At the LDA level, the (010) facet of HfO<sub>2</sub> (P2<sub>1</sub>2<sub>1</sub>2, no. 18) (thickness t = 5.1 Å) shows an ionization potential of 5.21 eV.
At the r2SCAN+D4 level, the (001) surface of YbTe (Fm-3m) (6.2 Å film) (remark: 4f levels left out) shows an ionization potential of 5.19 eV.
At the LDA level, a (100) film of NaHS (about 11 Å thick (on the ordered crystal's own axes), with Ag for the outermost Na) shows an ionization potential of 5.93 eV.
At the LDA level, the (11-20) facet of Pb<sub>2</sub>STe (R-3m, no. 166) (thickness t = 4.4 Å) shows an ionization potential of 4.86 eV.
At the PBEsol level, the (110) facet of MgPb<sub>4</sub>SnS<sub>6</sub> (P2/m, no. 10) (thickness t = 10.8 Å) shows an ionization potential of 4.69 eV.
At the PBE level, a two-dimensional crystal of In<sub>2</sub>SSe<sub>2</sub> (remark: doubtful) shows an ionization potential of 6.20 eV.
According to r2SCAN, the (110) surface of antifluorite Mg2Sn (Fm-3m) (9.5 Å film) has an ionization potential of 3.84 eV.
According to rev-vdW-DF2, a two-dimensional crystal of CoPAs<sub>2</sub>Cl<sub>2</sub> (C2, no. 5) (1-layer slab) has an ionization potential of 5.20 eV.
According to PBE, the (110) facet of zinc-blende SnGe (11.0-Å-thick slab passivated with hydrogen) has an ionization potential of 4.49 eV.
According to r2SCAN+rVV10, a sheet of 1T-HfS2 (P-3m1) (2 layers) has an ionization potential of 6.66 eV.
According to PBE, the (010) surface of Ge2Sb2Se5 (Cm) (5.6 Å film) has an ionization potential of 4.35 eV.
According to PBEsol, the (11-20) facet of GaAl<sub>3</sub>O<sub>6</sub> (R-3, no. 148) (thickness t = 4.8 Å) has an ionization potential of 6.93 eV.
Experiment gives the (10-10) surface of ZnO (P63mc) an ionisation energy of 7.82 eV ((10-10) face). At the PBE level, the (10-10) facet of wurtzite ZnO (P6<sub>3</sub>mc, no. 186) (thickness t = 14.2 Å) shows an ionization potential of 5.82 eV.
According to PBE, the (10-11) facet of Hf<sub>2</sub>P<sub>2</sub>S (P-3m1, no. 164) (thickness t = 6.2 Å) has an ionization potential of 3.78 eV.
At the PBEsol+D3(BJ) level, a two-dimensional crystal of CdI2-type MgBr<sub>2</sub> (P-3m1, no. 164) (2L) shows an ionization potential of 7.14 eV.
At the PBE level, the (11-20) facet of GeSi<sub>3</sub> (R3m, no. 160) (3.9-Å-thick slab passivated with hydrogen) shows an ionization potential of 5.03 eV.
At the PBE level, the (010) surface of MgZnO2 (C2/m) (4.6 Å film) shows an ionization potential of 4.50 eV.
At the PBEsol level, the (100) facet of ZrTiO<sub>4</sub> (Pmma, no. 51) (thickness t = 5.8 Å) shows an ionization potential of 6.45 eV.
According to PBE0@PBE, the (0001) surface of alpha-quartz GeO2 (P3221) (9.5 Å film) has an ionization potential of 9.96 eV.
At the PBEsol+D3(BJ) level, a two-dimensional crystal of InSe (R3m, no. 160) (2L) shows an ionization potential of 5.47 eV.
At the PBEsol level, the (001) facet of pseudobrookite-type Ti<sub>3</sub>O<sub>5</sub> (thickness t = 5.0 Å) shows an ionization potential of 4.74 eV.
At the r2SCAN level, a two-dimensional crystal of MgSn<sub>2</sub>GeO<sub>4</sub> (remark: doubtful) shows an ionization potential of 5.57 eV.
At the LDA level, the (11-20) facet of GeSi<sub>2</sub> (P3m1, no. 156) (7.9-Å-thick slab passivated with hydrogen) shows an ionization potential of 4.79 eV.
At the LDA level, the (001) facet of rock-salt SrS (Fm-3m, no. 225) (thickness t = 14.8 Å) shows an ionization potential of 4.75 eV.
According to rev-vdW-DF2, a sheet of AlSe (C2/m) (4 layers) has an ionization potential of 5.12 eV.
At the HSE06@PBE level, the (110) facet of zinc-blende AlP (F-43m, no. 216) (thickness t = 9.7 Å) shows an ionization potential of 6.19 eV.
According to optB88-vdW, the (001) facet of TiGeO<sub>4</sub> (P2<sub>1</sub>/c, no. 14) (thickness t = 9.8 Å) has an ionization potential of 7.00 eV.
According to r2SCAN, the (100) surface of Na3BiO4 (I-42m) (10.5 Å film) has an ionization potential of 6.11 eV.
At the HSE06 level, a two-dimensional crystal of HfPt<sub>3</sub>S<sub>3</sub>Se<sub>5</sub> (remark: doubtful) shows an ionization potential of 5.83 eV.
According to HSE06@PBE, the (010) facet of Ta<sub>2</sub>O<sub>5</sub> (Cmmm, no. 65) (thickness t = 19.5 Å) has an ionization potential of 6.82 eV.
At the HSE06@PBE level, a (110) film of InAs (about 9 Å thick) shows an ionization potential of 5.24 eV.
According to HSE06, a two-dimensional crystal of Bi<sub>2</sub>Te<sub>2</sub>S has an ionization potential of 5.90 eV.